Simulation summary

CsKIn2I8 (space group R-3) by DFT-HSE06 -> calculated least direct gap 3.47 eV, calculated band gap with spin-orbit coupling 3.14 eV, calculated least direct gap with spin-orbit coupling 3.14 eV
HgCdSeS (space group R3m) by DFT-HSE06 -> calculated least direct gap 0.69 eV, calculated band gap with spin-orbit coupling 0.58 eV, calculated least direct gap with spin-orbit coupling 0.58 eV
MgZn3O4 (space group Cm) by GW (G0W0 from r2SCAN) -> calculated least direct gap 3.66 eV, quasiparticle weight at valence top 0.76, quasiparticle weight at conduction bottom 0.83, calculated band gap with spin-orbit coupling 3.65 eV, calculated least direct gap with spin-orbit coupling 3.65 eV; vs experiment: Mg0.25Zn0.75O (alloy, wurtzite, P63mc): band gap 3.8 eV (film, 300 K, optical absorption)
RbAgScBr5 (space group C2/c) by DFT-HSE06 -> calculated least direct gap 3.50 eV, calculated band gap with spin-orbit coupling 3.46 eV
Mg3Ge2O5(OH)4 (space group P31m) by DFT-HSE06 -> calculated least direct gap 4.82 eV, calculated band gap with spin-orbit coupling 4.81 eV
Cs2Er2PuS6 (space group C2/m) by r2SCAN+rVV10 (remark: 4f levels left out) -> calculated least direct gap 0.94 eV
phosphorus trioxide (P2O3) (space group P2_1/c) by DFT-HSE06 -> calculated least direct gap 4.88 eV, calculated band gap with spin-orbit coupling 4.76 eV
CsNF6 (space group R-3m) by DFT-r2SCAN -> calculated least direct gap 2.74 eV
C4H5AgN4S2 (space group P-1) by r2SCAN+rVV10 -> calculated least direct gap 3.30 eV
RbAgAl2Cl8 (space group P-3) by DFT-HSE06 -> calculated least direct gap 5.45 eV, calculated band gap with spin-orbit coupling 5.31 eV
Rb2PdRh2S4 (space group Fmmm) by DFT-HSE06 -> calculated least direct gap 1.27 eV
K3La2ErSe6 (space group C2/m) by DFT-HSE06 (remark: 4f levels left out) -> calculated least direct gap 3.23 eV
Rb2NiSnBr6 (space group Fm-3m) by DFT-HSE06 -> calculated least direct gap 2.13 eV, calculated band gap with spin-orbit coupling 1.97 eV
Tl2Au2UTe4 (space group C2/m) by DFT-HSE06 -> calculated least direct gap 1.07 eV
Cr2TcAsO6 (space group P1) by DFT-HSE06 -> calculated least direct gap 2.03 eV
NaCa2LaSe4 (space group P2/m) by DFT-HSE06 -> calculated least direct gap 2.13 eV, calculated band gap with spin-orbit coupling 2.02 eV, calculated least direct gap with spin-orbit coupling 2.02 eV
TlCu2IBr2 (space group P21/m) by DFT-HSE06 -> calculated least direct gap 3.31 eV, calculated band gap with spin-orbit coupling 2.94 eV, calculated least direct gap with spin-orbit coupling 3.09 eV
Ba2CePuO6 (space group P2_1/c) by DFT-HSE06 -> calculated least direct gap 3.09 eV
La3BiO7 (space group Cmcm) by DFT-HSE06 -> calculated least direct gap 2.99 eV, calculated band gap with spin-orbit coupling 2.76 eV, calculated least direct gap with spin-orbit coupling 3.01 eV
RbAuPuSe3 (space group Cmcm) by r2SCAN+rVV10 -> calculated least direct gap 0.42 eV, calculated band gap with spin-orbit coupling 0.13 eV
Ce4N2Se3 (space group Pnma) by DFT-HSE06 -> calculated least direct gap 1.79 eV
Sr3HfTi2O9 (space group P-3m1) by DFT-HSE06 -> calculated least direct gap 4.00 eV, calculated band gap with spin-orbit coupling 3.77 eV, calculated least direct gap with spin-orbit coupling 4.00 eV
Li2BaAsH (space group Cmcm) by DFT-HSE06 -> calculated least direct gap 1.73 eV, calculated band gap with spin-orbit coupling 1.69 eV
C10H8AgClN2 (space group C2/c) by DFT-HSE06 -> calculated least direct gap 2.70 eV, calculated band gap with spin-orbit coupling 2.67 eV